Ba2ZnWO6 (space group Fm-3m), +1.2% biaxial strain in the (110) plane by r2SCAN+SOC => mean atomic volume 13.6 Å³ per atom; vs lab value: unstrained Ba2ZnWO6 (Fm-3m): volume 13.37 Å³/atom (diffraction)